First-principles data

When the (010) surface of MnFe3 (space group Cmmm, No. 65) (d_slab = 3.9 Å) is calculated with PBEsol (remark: doubtful), the work function is 4.98 eV.

We ran PBE on substitutional Sb on the Te site in a sheet of Hf3S5Te (1/4 substitution) and found that its work function is 5.57 eV.

When a (0001) surface slab of Fe3Ni2 (~8 Å thick ({111} of the parent cubic lattice), outermost Fe replaced by Ru) is calculated with PBE, the work function is 3.98 eV.

When the (100) surface of BaSi (space group Cmcm) (12.3 Å film) is calculated with BLYP, the work function is 1.39 eV.

When the (010) surface of Mo2AsP (space group Pmc2_1, No. 26) (d_slab = 12.8 Å) is calculated with LDA, the work function is 3.82 eV.

We ran PBE on the (11-20) surface of Ni2In-type MnCoGe (d_slab = 6.1 Å) and found that its work function is 4.65 eV.

When the (001) surface of rock-salt ScP (d_slab = 13.3 Å) is calculated with PBE, the work function is 4.40 eV.

As measured, As (R-3m) has a work function of 3.75 eV (flagged relatively uncertain, photoemission). We ran PBE on an isolated sheet of As (space group Cmce, No. 64) (layer count 5) and found that its work function is 4.16 eV.

When the (100) surface of TiNbO4 (space group Cmmm, No. 65) (d_slab = 13.2 Å) is calculated with LDA, the work function is 5.17 eV.

We ran PBE on the (11-20) surface of CdSnPBi (space group R3m, No. 160) (d_slab = 6.7 Å) (remark: doubtful) and found that its work function is 4.71 eV.

When a (001) surface slab of WMo (~10 Å thick ({211} of the parent cubic lattice), outermost W replaced by Ge) is calculated with r2SCAN, the work function is 4.59 eV.

In the lab, MoC (phase not stated) shows a work function of 3.8 eV. We ran r2SCAN on the (11-20) surface of γ-MoC (space group P-6m2, No. 187) (d_slab = 7.2 Å) and found that its work function is 4.26 eV.

We ran PBE+D3 on the (10-10) surface of CdAl (space group R-3m) (5.1 Å film) and found that its work function is 3.84 eV.

We ran PBE on the (100) surface of Ag2CuSn (space group Pmn2_1, No. 31) (d_slab = 9.2 Å) and found that its work function is 4.45 eV.

We ran PBE on the (11-20) surface of TaTiSi2 (space group R-3m, No. 166) (d_slab = 7.1 Å) and found that its work function is 4.51 eV.

We ran LDA on the (110) surface of skutterudite RhSb3 (d_slab = 3.3 Å) and found that its work function is 4.72 eV.

When the (100) surface of Nb2W3Mo2 (space group C2/m, No. 12) (d_slab = 9.9 Å) is calculated with LDA, the work function is 4.14 eV.

When a (001) film of NiSi (about 11 Å thick) is calculated with PBE, the work function is 4.71 eV.

We ran r²SCAN+rVV10 on a (100) surface slab of LaNi2Si2 (slab thickness of about 8 Å, indexed in the ordered cell, La atoms nearest the surface replaced with Sr) and found that its work function is 3.72 eV.

We ran PBE on the (001) surface of TiSe (space group Pnma, No. 62) (d_slab = 9.3 Å) and found that its work function is 3.81 eV.

We ran PBEsol on As substituting for S in a sheet of GaSBr (12.5% As) and found that its work function is 5.91 eV.

We ran r2SCAN on an isolated sheet of WReSe4 (space group Cm, No. 8) (layer count 3) and found that its work function is 4.28 eV.

Experiment gives the (110) surface of Mo (Im-3m) a work function of 4.95 eV ((110) face). We ran PBE on the (110) surface of Mo (d_slab = 15.7 Å) and found that its work function is 4.57 eV.

When a (001) surface slab of Ta2NbSi6 (thickness ≈ 13 Å, indexed as {0001} in the underlying hexagonal cell) is calculated with PBE, the work function is 4.29 eV.